First-principles data

According to PBE+D3, L21 Ni2HfAl has a spin moment of Ni of 0.00 μB.
According to r²SCAN, orthorhombic stannous selenide in Pnma (at the r2SCAN+D4 geometry) has an electronic permittivity of 13.6. In experiments on it, the electronic permittivity is 16 (single crystal, along c, 295 K, far-infrared reflectance).
At the RPBE level, Ba3Zr2S7 in P42/mnm shows a lattice constant a of 7.221 Å and a lattice constant c of 25.714 Å. In the lab, it shows a = 7.071, c = 25.418 Å (n=2 Ruddlesden-Popper, tetragonal, single crystal, 100 K, single-crystal X-ray diffraction).
At the AM05 level, lanthanum calcium oxoborate in Cm shows a volume of 12.9 Å³/atom. As measured, Ca4LaO(BO3)3 (Cm) has a volume of 13.01 Å³/atom (diffraction).
At the revPBE level, alpha-copper indium selenide shows a longitudinal speed of sound of 3.78 km/s, a transverse speed of sound of 1.99 km/s and a Debye temperature of 220 K. Experiment gives CuInSe2 (I-42d) a longitudinal speed of sound of 3.77 km/s (diamond-like, literature experiment), a transverse speed of sound of 1.982 km/s (polycrystal, 295 K, ultrasonic pulse-echo) and a Debye temperature of 218 K (chalcopyrite).
According to r2SCAN0, empressite (AgTe) has a lattice constant a of 20.345 Å, a lattice constant b of 8.951 Å and a lattice constant c of 4.710 Å. As measured, AgTe (Pnma) has a = 20.1, b = 8.882, c = 4.614 Å (diffraction, on the paper's own axes).
At the HSE06+D3 level, PrAs in Fm-3m shows a formation energy of -1.78 eV/atom. Experimentally, it has a formation enthalpy of -73.4 kcal/mol (NaCl structure).
According to SCAN, D024 ZrPd3 has a lattice constant a of 5.627 Å and a lattice constant c of 9.241 Å. Experimentally, it has a = 5.61 Å (hP16).